1. β-HgS (F-43m, cubic), on the lattice of CdS: HSE06 theoretical band gap 0.30 eV; vs experimental value: HgS (F-43m): optical gap = 0.54 eV (film, absorption edge from transmission and reflection)
2. PbMg2SSe2 (P-3m1, trigonal): PBE mean atomic volume 22.8 Å³ per atom